DFT results

1. MgZn3Cd2O6 (space group Cm): PBE volume per atom 13.7 Å³/atom
2. W4As4IBr3 (space group Pm): rev-vdW-DF2 volume per atom 21.9 Å³/atom
3. GaAlInP2As (space group Cm): GFN1-xTB (tight binding) volume per atom 23.2 Å³/atom
4. ordered Al0.5Ga0.5As (space group Cm): GFN1-xTB (tight binding) volume per atom 22.8 Å³/atom
5. Bi2Sb4Se3Te6 (space group C2/m): PET-OMat-S+D3(BJ) (machine-learned potential) volume per atom 30.7 Å³/atom
6. AlGa5As6 (space group Cm): PET-OMat-S (machine-learned potential) volume per atom 23.8 Å³/atom
7. Pb (space group Im-3m): r2SCAN volume per atom 31.2 Å³/atom [measured: Pb (Fm-3m): volume 30.32 Å³/atom (diffraction)]
8. α-lithium metaborate: r2SCAN volume per atom 9.1 Å³/atom [measured: volume 9.26 Å³/atom (diffraction)]
9. Cd4SO3 (space group Pm-3m): PBEsol volume per atom 14.6 Å³/atom
10. MgMn6Ge6 (space group P6/mmm): r2SCAN volume per atom 14.3 Å³/atom
11. RuNiAl2 (space group P4/mmm): SevenNet-l3i5 (machine-learned potential) volume per atom 13.1 Å³/atom
12. GeSnO4 (space group Cmmm): PBEsol volume per atom 11.2 Å³/atom
13. WSeTe (space group R3m): r2SCAN+D3(BJ) volume per atom 22.9 Å³/atom
14. ordered Sn0.125Si0.875C (space group F-43m): MACE-MPA-0 (machine-learned potential) volume per atom 11.2 Å³/atom
15. CSi5 (space group C2/m): LDA volume per atom 16.4 Å³/atom
16. Ga3AlAs2P2 (space group Cm): PBEsol volume per atom 21.4 Å³/atom